Calculated properties

When Ca3MgMo4O16 in C2 is calculated with MACE-MPA-0 (machine-learned potential), the V/N is 12.9 Å³/atom.
We ran r2SCAN meta-GGA on CdZn3SnO6 in R3m ([1-100]–[0001] shear strain: +2.25%) and found that its calculated bandgap energy is 0.26 eV.
When CrFe3S4 in P-43m is calculated with r2SCAN meta-GGA (remark: doubtful), the V/N is 19.7 Å³/atom.
When Rh4NiPtAl6 in P4/mmm is calculated with DFT-LDA, the DOS within ~0.4 eV of EF is 0.363 states/eV per atom.
When Fr2NiH4 in I4/mmm (at 3 GPa) is calculated with HSE06 hybrid DFT, the calculated bandgap energy is 2.58 eV.
We ran DFT (PBEsol) on LiBrF6 in R-3m and found that its lowest optical-branch frequency at the BZ center (negative for an imaginary mode) is -217.5 cm^-1, its ⟨ε∞⟩ is 2.360, its static refractive index n(0) averaged over directions is 1.536 and its birefringence (ne − no) is -0.015.
We ran BEEF-vdW on NiGe in F-43m and found that its V/N is 19.5 Å³/atom. In experiments on NiGe (Pnma), the volume is 13.40 Å³/atom (diffraction).
When MoReGaC in P-3m1 (in the MoMnGaC lattice) is calculated with r2SCAN meta-GGA, the calculated bandgap energy is 0.00 eV.
We ran DFT (PBEsol) on sodium perrhenate in I4_1/amd and found that its D_calc is 4.538 g/cm3, its a is 6.181 Å, its cell parameter along the c axis is 10.47 Å and its average distance from the Na site to its 12 nearest neighbors is 3.207 Å. Experiment gives NaReO4 (I41/a) a density of 5.24 g/cm³.
We ran PBEsol+DMFT on NbWSi2C4 in P3m1 and found that its largest local d moment surviving at long times in the paramagnet is 0.064 μ_B, its highest instantaneous on-site magnetic moment of the d electrons is 1.629 μ_B and its quasiparticle mass renormalization is 1.023.
We ran DFT-LDA on CuAg in P2_1/m and found that its DOS within ~0.2 eV of EF is 0.298 states/eV per atom and its ⟨vF⟩ is 10.01 10⁵ m/s.
When yttrium phosphide in Cmcm is calculated with SCAN, the V/N is 22.3 Å³/atom. In experiments on YP (Fm-3m), the volume is 22.57 Å³/atom (diffraction).